| compound | symmetry | case | method | calculated bandgap energy [eV] | observed |
|---|---|---|---|---|---|
| SrV2O6 | C2/m | - | PBEsol | 2.89 | - |
| Hf2TiTe6 | P-3m1 | +2% biaxial strain in the (0001) plane, other dimensions held | r²SCAN+D3(BJ) | 0.00 | - |
| ZnCN<sub>2</sub> | I-42d, tetragonal | at 6 GPa | HSE06 | 5.09 | ZnCN2 (I-42d) at ambient pressure: band gap = 4.32 eV (indirect gap) |
| cassiterite (SnO<sub>2</sub>) | - | +2% biaxial strain parallel to (100) | LC-ωPBE | 8.17 | SnO2 (P42/mnm): band gap = 3.7 eV (n-type) |
| stannite-type Cu<sub>2</sub>CdSnS<sub>4</sub> | - | under uniaxial strain of +3.6% in the [100] direction | r2SCAN | 0.23 | unstrained Cu2CdSnS4 (tetragonal, I-42m): band gap = 1.4 eV |
| Cu<sub>2</sub>ZnSiSe<sub>2</sub>Te<sub>2</sub> | Fmm2, orthorhombic | - | r2SCAN | 0.35 | - |
| ordered Cd<sub>0.25</sub>Zn<sub>0.75</sub>S<sub>0.25</sub>Se<sub>0.75</sub> | Cm, monoclinic | - | TASK | 2.57 | - |
| α-MoO3 | Pnma | - | LDA | 1.28 | band gap = 3.0 eV (orthorhombic layered) |